DFT results

InGaNSb (P3m1), lattice fixed to that of InAlNSb
functional: revTPSS
density of states within about 0.2 eV of the Fermi level: 0.189 states/eV per atom

lithium manganese arsenide LiMnAs (P4/nmm), +1% biaxial (001) strain at constant perpendicular cell length
functional: DFT-PBEsol
mean distance to the nearest neighbour: 2.532 Å
shortest distance from Mn to its first shell of neighbours: 2.483 Å
longest distance from Mn to its first shell of neighbours: 2.483 Å

Rb2FeV2O7 (P-421m)
functional: PBE+U
formation energy: -2.31 eV/atom

NiVAsO6 (Cc)
functional: r2SCAN+rVV10
remark: doubtful: it includes the strain energy of another functional's geometry
formation energy: -1.77 eV/atom

α-cristobalite silicon dioxide (P4_12_12)
functional: non-SCC DFTB (tight binding)
energy relative to the C2/c structure: -1.62 meV/atom

Na4CaCS (P-6m2)
functional: optB88-vdW
remark: doubtful
density of states within about 0.2 eV of the Fermi level: 0.118 states/eV per atom

germanium
functional: LAK
Poisson's ratio (Hill average): 0.173
Vickers hardness (empirical estimate): 7.965 GPa
longitudinal speed of sound in a polycrystal: 5.187 km/s
transverse speed of sound in a polycrystal: 3.260 km/s
elastic Debye temperature: 368.9 K
expt.: Poisson's ratio 0.279, Knoop hardness 7.65 GPa (diamond, 300 K), longitudinal speed of sound 5400 m/s, transverse speed of sound 3.2 km/s (cubic), Debye temperature 362 K (value at 0 K)

Pb3Ge13 (P3m1)
functional: DFT-PBE
lowest optical phonon at the zone centre (negative if imaginary): 19.82 cm⁻¹

LiTaRu2 intermetallic (Fm-3m)
functional: DFT-PBEsol
volume: 13.8 Å³/atom

ReSSe, 2D form
functional: DFT-PBE
density of states within about 0.2 eV of the Fermi level: 0.788 states/eV per atom
mean in-plane Young's modulus of the sheet: 76.64 N/m

purple plague (AuAl2) (Fm-3m), on the lattice of AuGa2
functional: r2SCAN+D4
density of states within about 0.2 eV of the Fermi level: 0.298 states/eV per atom
mean Fermi velocity: 11.24 10⁵ m/s
shear modulus (Hill average): 43.77 GPa
Young's modulus (Hill average): 114.5 GPa
elastic constant C11: 140.3 GPa
elastic constant C12: 79.30 GPa

Sn2GeSiO8 (P2/m)
functional: DFT-PBE
remark: doubtful: it includes the strain energy of another functional's geometry
formation energy: -1.76 eV/atom

silicon
functional: DFT-PBE
volume: 20.5 Å³/atom
expt.: volume 20.02 Å³/atom (300 K, diffraction)

zirconium titanium carbide ZrTiC2 (P-6m2)
functional: PET-OMAD-S (machine-learned potential)
lowest optical phonon at the zone centre (negative if imaginary): 249.1 cm⁻¹

gallium scandium nitride GaScN2 (P4/mmm)
functional: DFT (LDA)
volume: 10.2 Å³/atom

TlSe-type TlInS2 (I4/mcm)
functional: WC
hole mass (harmonic mean over directions): 0.481 m_e

Ba2SrTeO6 (R-3)
functional: DFT-PBEsol
lattice constant a: 6.103 Å
lattice constant c: 14.62 Å
density: 6.191 g/cm³
mean distance to the nearest neighbour: 2.144 Å

thallium gallium aluminum phosphide TlGaAlP3 (Imm2)
functional: HSE06@PBE
theoretical smallest direct gap: 1.374 eV

molybdenum manganese selenide Mo6MnSe8 (R-3)
functional: DFT-PBEsol
volume: 19.3 Å³/atom

trigonal tellurium (P3_121), +3% axial strain along [1-100] at fixed cross-section
functional: PBE+D3
energy relative to the unstrained cell: 5.155 meV/atom
uniaxial stress, positive in tension: 1.264 GPa

disilicon dinitride oxide (Cmc2_1)
functional: MACE-MPA-0 (machine-learned potential)
volume: 12.2 Å³/atom
expt.: volume 11.81 Å³/atom (diffraction)

In5As2Sb3 (R3m)
functional: PET-OMat-S (machine-learned potential)
lowest optical phonon at the zone centre (negative if imaginary): 21.28 cm⁻¹

scandium lead tantalum oxide ScPb2TaO6 (Pmm2)
functional: HSEsol
theoretical band gap: 3.43 eV

eta-diiron carbide, spin polarisation off
functional: DFT-PBEsol
lattice constant a: 4.387 Å
lattice constant b: 4.286 Å
lattice constant c: 2.817 Å
density: 7.757 g/cm³
mean distance to the nearest neighbour: 1.886 Å
expt.: Fe2C (Pnnm): a = 4.318 Å (nanostructure, quoted experiment, on the paper's own axes); Fe2C (phase not stated): density 7.16 g/cm³ (X-ray density)